Calculated properties

Task: estimate the PET-OMAD-S (machine-learned potential) result for Sn5C3 (tin carbide) (space group R3m).
Answer: volume 19.9 Å³ per atom

Q: What does DFT-PBEsol give for hcp Cd (-1.5% axial strain in the [11-20] direction)?
A: The volume is 20.7 Å³ per atom.
Experimentally, unstrained Cd (P63/mmc) has a volume of 21.59 Å³/atom (diffraction).

Task: estimate the DFT-PBEsol result for BeS (beryllium sulfide) (space group P42/mnm).
Answer: volume 14.9 Å³ per atom

Q: What does optB88-vdW give for K2RhO2F (space group P-3m1)?
A: The volume is 14.2 Å³ per atom.

Q: What does HSE06+D3(BJ) give for Ga4BrCl3 (space group Cm) (remark: doubtful: it relaxed to a cell whose proportions differ from the given one's by over 8%)?
A: The volume is 25.9 Å³ per atom.

Task: estimate the DFT-r2SCAN result for NiWS4 (space group P2/c).
Answer: volume 16.6 Å³ per atom

Task: estimate the vdW-DF2 result for Li5NbO5 (space group C2/m).
Answer: volume 10.2 Å³ per atom

Q: What does DFT-r2SCAN give for BeHg2Se2Te (space group Imm2)?
A: The volume is 26.7 Å³ per atom.

Q: What does DFT-HSE06 give for HgCd2STe2 (space group C2)?
A: The volume is 28.5 Å³ per atom.

Q: What does DFT-PBEsol give for Zr2CuAs4 (zirconium copper arsenide) (space group P-4m2)?
A: The volume is 18.0 Å³ per atom.

Task: estimate the DFT-PBEsol result for Y3AuZn2 intermetallic (space group P-3m1).
Answer: volume 22.0 Å³ per atom

Q: What does DFT-r2SCAN give for Pb4STe3 (space group C2/m)?
A: The volume is 32.6 Å³ per atom.

Task: estimate the DFT-PBEsol result for InAlGa2As4 (indium aluminum gallium arsenide) (space group Cm).
Answer: volume 24.0 Å³ per atom

Task: estimate the DFT-r2SCAN result for CdZnPb2Sb4 (space group I-4).
Answer: volume 34.8 Å³ per atom

Task: estimate the Stillinger-Weber (force field) result for CdHg5Se2Te4 (space group Cm) (2 GPa).
Answer: volume 30.4 Å³ per atom

Q: What does DFT-r2SCAN give for CaPd2PGe (space group I4mm)?
A: The volume is 17.7 Å³ per atom.

Task: estimate the DFT (LDA) result for Pb2ZrTiO6 (lead zirconium titanium oxide) (space group Cm) (-4.5% biaxial strain parallel to (010)).
Answer: volume 12.4 Å³ per atom

Q: What does HISS give for CdEr3N (space group Pm-3m)?
A: The volume is 21.7 Å³ per atom.

Q: What does DFT-r2SCAN give for Nb2CSi (space group P63/mmc)?
A: The volume is 13.9 Å³ per atom.

Q: What does DFT-r2SCAN give for Sc2HfIr2 (space group P-3m1) (+1.5% uniaxial strain along [11-20])?
A: The volume is 19.8 Å³ per atom.

Task: estimate the DFT-PBEsol result for MgCdSe2 (magnesium cadmium selenide) (space group Pmc21).
Answer: volume 27.1 Å³ per atom

Task: estimate the LAK result for Ni3CuN (space group Pm-3m).
Answer: volume 10.7 Å³ per atom

Task: estimate the DFT-r2SCAN result for Rb2K2SeS (space group Pmn21).
Answer: volume 34.3 Å³ per atom

Q: What does r²SCAN+SOC give for ScNi4Au (space group F-43m)?
A: The volume is 12.8 Å³ per atom.